DFT results

When Pd$_5$SiSn in R3m, #160 (at 4 GPa) is calculated with PBE, the density is 10.14 g/cm³, the mean distance to the nearest neighbour is 2.533 Å, the shortest distance from Si to its first shell of neighbours is 2.315 Å, the longest distance from Si to its first shell of neighbours is 2.714 Å and the change in volume is -5.718 %.

We ran PBEsol on Cr2O3 in R-3c (+1.5% uniaxial strain along [11-20]) and found that its theoretical smallest direct gap is 1.467 eV. Experimentally, Cr2O3 (corundum, R-3c) has a smallest direct gap of 3.2 eV (film, 300 K, UV-Vis-IR absorption).

When AlB2P3 in R32 is calculated with PET-OMAD-S (machine-learned potential), the energy of formation is 0.1 eV per atom.

When BaCaSn$_2$O$_6$ in P4/mmm, #123 (on the lattice of BaPbSn2O6) is calculated with PBE, the theoretical band gap is 1.1 eV.

We ran HSE03 on Zn$_3$GeO$_4$ in R3m, #160 and found that its theoretical smallest direct gap is 1.712 eV.

We ran rSCAN on a sheet of ordered NbSe$_{1.5}$Te$_{0.5}$ (remark: doubtful) and found that its work function is 5.6 eV.

When Sr$_2$GaAl$_2$Ge in Pmm2, #25 (-0.75% biaxial strain in the (100) plane) is calculated with PBEsol, the longest distance from Al to its first shell of neighbours is 2.525 Å and the strain normal to the (100) plane is 0.326 %.

When HfVGe$_2$ in R-3m, #166 is calculated with PBEsol (remark: doubtful: it includes the strain energy of another functional's geometry), the energy of formation is -0.3 eV per atom.